DFT results

| Compound | Space group | System | Theory | Bulk modulus B [GPa] | lab value |
|---|---|---|---|---|---|
| rock-salt InN | - | in the ScN lattice | PBEsol | 305 | InN (rock-salt, Fm-3m): bulk modulus = 163 GPa (high-pressure phase, zero-pressure value, energy-dispersive XRD) |
| rock-salt HfB | - | - | r2SCAN | 179 | - |
| Bi$_{2}$O$_{2}$Se | I4/mmm, No. 139 | - | LDA | 94 | - |
| Ga$_{2}$AlP$_{2}$Sb | P3m1, No. 156 | - | r2SCAN | 74 | - |
| InBPAs | P-4m2 | - | PBE | 83 | - |
| Ge$_{3}$Si$_{11}$ | R3m, No. 160 | - | GFN1-xTB (tight binding) | 81 | - |
| Sb$_{3}$GaPAs$_{3}$ | Pmm2, No. 25 | - | PET-OMAD-S (machine-learned potential) | 48 | - |
| Mg$_{2}$Ge | Fm$\bar{3}$m, No. 225 | in the Mg$_{2}$Sn lattice | PBE+D3 | 21 | unstrained Mg2Ge (Fm-3m): bulk modulus = 54.6 GPa (single crystal, from measured single-crystal elastic constants) |
| NiAg | P-6m2 | - | revPBE | 124 | - |
| LuAuSn | F$\bar{4}$3m, No. 216 | - | PBE | 84 | - |
| rutile MgF2 | P42/mnm | on the lattice of CoF2 | r2SCAN | 79 | unstrained MgF2 (P42/mnm): bulk modulus = 99.1 GPa |
| Al4HfC4 | P-3m1 | - | SevenNet-l3i5 (machine-learned potential) | 175 | - |
| MgZn$_{5}$O$_{6}$ | Cm, No. 8 | - | rigid-ion Morse (force field) | 145 | - |
| MoPtNi | Imm2, No. 44 | - | PET-OMat-S (machine-learned potential) | 244 | - |
| Cs2TiCl6 | Fm-3m | - | r2SCAN | 12 | - |
| Mg$_{10}$Al$_{3}$Sn | Cm, No. 8 | - | PET-MAD-S 1.6 (machine-learned potential) | 46 | - |